PBEsol run on ScCuOTe in No. 25, +3% equibiaxial strain in (001), other strain components zero finished: theoretical band gap = 0.00 eV
PBE+D3(BJ) run on SiGeP2O in No. 4 finished: theoretical band gap = 1.27 eV
PBEsol+U run on ordered GeHf0.5Ti0.5O3 in No. 123 finished: theoretical band gap = 1.14 eV
GW (G0W0 from PBEsol) run on Ca2NCl in P-3m1 finished: theoretical band gap = 3.32 eV
GW (G0W0 from PBE) run on Mo2SSe3 in P3m1, +2% biaxial strain in the (0001) plane, other dimensions held finished: theoretical band gap = 0.87 eV
HSE06 run on NaLaTi2O6 in Imm2 finished: theoretical band gap = 3.46 eV
WC run on ZnSiN2 in R3m finished: theoretical band gap = 0.87 eV
PBE run on Mn3Co3Pt2 in No. 99, +2% equibiaxial strain in (001), other strain components zero (remark: not the ground state) finished: theoretical band gap = 0.00 eV
PBE0 run on MoSnS2Se2 in No. 156 finished: theoretical band gap = 0.00 eV
rSCAN run on Mo4AlS8 in F-43m finished: theoretical band gap = 0.00 eV
HSE06 run on Mo3InTe3 in P63/m, +1% uniaxial strain along [11-20] finished: theoretical band gap = 0.00 eV [experiment: unstrained Mo3InTe3 (P63/m): band gap 0 eV (a metal, no gap)]
PBEsol run on Pd3Bi2Se2 in No. 166, lattice fixed to that of Pd3Bi2S2 finished: theoretical band gap = 0.00 eV [experiment: unstrained Pd3Bi2Se2 (C2/m): band gap 0 eV (a metal, no gap)]